* AlGaP2 (space group P4/mmm): WC average DOS within approximately ±0.2 eV of the Fermi level 0.491 states/eV per atom, mean Fermi velocity ⟨v_F⟩ 6.076 10⁵ m/s
* Al3O6Sc (space group R32, #155), ordered R32 structure with 50% unlike-atom pairs: SevenNet-0 (machine-learned potential) heat of formation -3.11 eV per atom
* ordered AsSeBr0.25Cl0.25I0.5, 2D sheet, uniaxial Δa/a_0 = +2.25% at fixed transverse dimensions, with a the shortest lattice vector: PBEsol direction-averaged hole mass m_h (harmonic mean) 1.110 m0, total energy per atom referenced to zero strain 2.511 meV/atom, in-plane uniaxial stress (+ tensile, − compressive) 1.261 N/m
* alpha-NaS (space group P-62m): PBE theoretical band gap 0.88 eV
* ordered In0.5Ga0.5N (space group P3m1, #156): PBE volumetric mass density 6.345 g/cm^3, nearest-neighbor distance averaged over all atoms 2.017 Å, a 3.398 Å, c-axis lattice parameter 5.562 Å, average distance from the Ga site to the atoms in its nearest-neighbour shell 1.946 Å
* Co8Ge5Si3 (space group R3), +6.75% shear strain between [0001] and [1-100]: PBE nearest-neighbor distance averaged over all atoms 2.329 Å, minimum first-shell distance around Ge 2.333 Å, maximum distance from Ge to its first-shell neighbors 2.917 Å
* ordered In0.75Ga0.25Se0.5S0.5 (space group P3m1, #156), (0001) in-plane biaxial strain of -3.6%, no out-of-plane cell relaxation: PBE+D3(BJ) nearest-neighbor distance averaged over all atoms 2.515 Å, minimum first-shell distance around In 2.501 Å, maximum distance from In to its first-shell neighbors 2.758 Å
* 4H-CGe (space group P63mc, #186), +1% biaxial strain parallel to (0001): LDA+SOC theoretical band gap 2.03 eV
* RuNb3O8 (space group R-3): vdW-DF2 atomic volume 11.4 Å3/atom
* ordered LiTa0.5Nb0.5O3 (space group R-3, #148), +1.2% biaxial strain parallel to (0001): PBE0@PBE theoretical lowest direct bandgap 5.440 eV
* ordered Na0.5Li0.5FeF3 (space group Amm2, #38), spin polarisation off: PBEsol0 theoretical band gap 5.34 eV
* Ge3Ni5Pt3Si5 (space group Pm, #6): PBEsol a 5.335 Å, length of lattice vector b 3.478 Å, c-axis lattice parameter 11.67 Å, volumetric mass density 9.489 g/cm^3, nearest-neighbor distance averaged over all atoms 2.341 Å, lattice angle β of the conventional cell 90.12 degrees
* InAlSe2Te (space group Cm): PBE+D3(BJ) average DOS within approximately ±0.2 eV of the Fermi level 0.137 states/eV per atom
* wurtzite Si0.5Ge0.5 (space group P63mc, #186): PET-OMat-S (machine-learned potential) (remark: without LO-TO splitting) highest phonon wavenumber at q = 0 (without LO–TO splitting) 397 cm^-1; vs measured: Si0.5Ge0.5 (diamond-type random alloy, Fd-3m): highest zone-centre phonon 490 cm⁻¹ (film, 300 K, Raman scattering)
* Hf2SnGeO8 (space group Cm): PBE0 theoretical band gap 4.95 eV
* N3Nb2Ti (space group I4/mmm, #139): PET-OMat-S (machine-learned potential) wavenumber of the lowest-lying optical phonon at the Brillouin zone centre (negative if imaginary) 96.49 cm^-1
* Bi3S3SbTe3 (space group R3m, #160), uniaxial strain ε = +2% along [1-100]: LDA total energy per atom referenced to zero strain 2.119 meV/atom, uniaxial stress (tension positive) 1.212 GPa
* ordered W0.5Mo0.5SSe (space group P-6m2, #187), -1.5% biaxial strain parallel to (0001): PBE+D3(BJ) out-of-plane strain normal to (0001) 0.534 %
* MgMnS2 (space group P-4m2, #115): AM05+U atomic volume 22.6 Å3/atom
* Mg3Sb2 (space group P-3m1, #164): PBEsol atomic volume 25.8 Å3/atom; vs measured: volume 26.18 Å³/atom (diffraction)
* Al4Ni2W3 (space group C222, #21): SevenNet-l3i5 (machine-learned potential) heat of formation -0.01 eV per atom
* ordered P2Se0.5S2.5 (space group Cm, #8), at 1 GPa: PBE+D3(BJ) (remark: without LO-TO splitting) highest phonon wavenumber at q = 0 (without LO–TO splitting) 435 cm^-1
* ordered Sn0.25Ge0.75 (space group P-3m1, #164), +0.8% biaxial strain parallel to (0001): GFN1-xTB (tight binding) total energy per atom referenced to zero strain 1.192 meV/atom, mean biaxial stress (tension positive) 0.874 GPa
* Bi2FeO6Ru (space group R3, #146): PBE+U magnetization M 0.53 Bohr magnetons per atom